Task: estimate the PBE result for Ni2MnIn (Fm-3m).
Answer: formation energy from the elements -0.07 eV atom⁻¹
When it is measured, the formation enthalpy is -98 kJ/mol (give or take 0.021, by direct reaction calorimetry).

Task: estimate the revPBE result for dreyerite (BiVO4).
Answer: formation energy from the elements -1.85 eV atom⁻¹

Q: What does r2SCAN+D4 give for K3GdF6 (P21/c)?
A: The formation energy from the elements is -3.54 eV atom⁻¹.

Task: estimate the LAK result for C15 LaRu2.
Answer: formation energy from the elements -0.16 eV atom⁻¹

Q: What does LDA give for BaZnOS (Cmcm)?
A: The formation energy from the elements is -2.01 eV atom⁻¹.

Task: estimate the optB88-vdW result for zincblende CdTe (F-43m).
Answer: formation energy from the elements -0.41 eV atom⁻¹
In experiments on CdTe (F-43m), the formation enthalpy is -102.6 kJ/mol, or -0.5317 eV/atom (298 K).

Q: What does r2SCAN+rVV10 give for rhombohedral perovskite PrAlO3?
A: The formation energy from the elements is -3.63 eV atom⁻¹.

Q: What does PBE+D3 give for LaVI5O16 (P21/c)?
A: The formation energy from the elements is -0.99 eV atom⁻¹.

Q: What does HSE06 give for rock-salt CaO (Fm-3m)?
A: The formation energy from the elements is -3.01 eV atom⁻¹.
In the lab, it shows a formation enthalpy of -634.9 kJ/mol (cubic, 298 K).

Q: What does SCAN give for åkermanite (Ca2MgSi2O7)?
A: The formation energy from the elements is -3.25 eV atom⁻¹.
Experimentally, it has a formation enthalpy of -3863 kJ/mol (akermanite, 298 K).

Task: estimate the SCAN result for Cu3N (Pm-3m).
Answer: formation energy from the elements 0.25 eV atom⁻¹
Experiment gives Cu3N (Pm-3m) a formation enthalpy of 74.4 kJ/mol (D0_9, 298.15 K).

Q: What does r2SCAN+rVV10 give for mullite-type Bi2Ga4O9?
A: The formation energy from the elements is -1.90 eV atom⁻¹.

Task: estimate the HSEsol result for FeB-type YPt.
Answer: formation energy from the elements -1.36 eV atom⁻¹
As measured, it has a formation enthalpy of -208 kJ/mol (powder, direct synthesis calorimetry at 1473 K).

Task: estimate the PBE0 result for La4Ni3O10 (Cmce).
Answer: formation energy from the elements -2.62 eV atom⁻¹

Q: What does r2SCAN give for 3R-ZrCl2 (R3m)?
A: The formation energy from the elements is -1.96 eV atom⁻¹.
In the lab, ZrCl2 (phase not stated) shows a formation enthalpy of -502 kJ/mol (298.15 K).

Task: estimate the vdW-DF2 result for alpha-SnO (P4/nmm).
Answer: formation energy from the elements -1.48 eV atom⁻¹
Experimentally, it has a formation enthalpy of -285.8 kJ/mol, or -1.481 eV/atom (298 K, Barin thermochemical tables).